First-principles data

PBEsol predicts that the (11-20) face of Ni2SbAs (No. 187) (9.4 Å thick film) has a calculated bandgap energy of 0.00 eV.

PBEsol gives the (001) surface of HfZrO4 (P21) (5.2 Å film) a calculated bandgap energy of 2.98 eV.

PBE+D3(BJ) predicts that the (101) face of defect stannite zinc indium selenide (No. 121) (10.5 Å thick film) has a calculated bandgap energy of 1.03 eV. Measurements on ZnIn2Se4 (I-42m) find a band gap of 1.82 eV (film, 293 K, optical absorption).

PBEsol predicts that SrHfZn3CdSb4 (No. 6) has a calculated bandgap energy of 0.00 eV.

RPBE predicts that the (11-20) face of Cd2SeTe (No. 156) (4.5 Å thick film) has a calculated bandgap energy of 2.20 eV.

LDA gives the (010) surface of Ga3AlP3As (Cm) (7.9 Å film) a calculated bandgap energy of 1.19 eV.

HSE03 predicts that Al6P3As2Sb (No. 5) has a calculated bandgap energy of 1.47 eV.

vdW-DF-cx predicts that an isolated sheet of ZnGeSb2 (No. 115) (thickness 1 layer) has a calculated bandgap energy of 0.00 eV.

HSE06 predicts that Al6P2As3Sb (Cm) has a calculated bandgap energy of 2.13 eV.

PBEsol predicts that the (10-10) face of dimanganese phosphide (No. 189) (10.4 Å thick film) has a calculated bandgap energy of 0.00 eV. Experimentally, bulk Mn2P (P-62m) has a band gap of 0 eV (a metal, no gap).

optB88-vdW gives an isolated sheet of PtPdTe2Se2 (No. 6) (thickness 1 layer) a calculated bandgap energy of 0.42 eV.

rev-vdW-DF2 predicts that an isolated sheet of SnGeSb4Te8 (No. 10) (2 ML) has a calculated bandgap energy of 0.37 eV.

PBEsol0 predicts that In2AsP (No. 156) has a calculated bandgap energy of 1.54 eV.

HSE06 predicts that a sheet of HfPtS4 (P2/m) (2 layers) (remark: doubtful: the cells may differ in a second way, such as a distortion that only some of them made, so their differences needn't come from the stated change) has a calculated bandgap energy of 1.72 eV.

PW91 gives the (001) surface of In (Fm-3m) (7.2 Å film) a calculated bandgap energy of 0.00 eV. Experiment gives bulk In (I4/mmm) a band gap of 0 eV (a metal, no gap).

LDA predicts that an isolated sheet of Mo2S3Se has a calculated bandgap energy of 1.56 eV.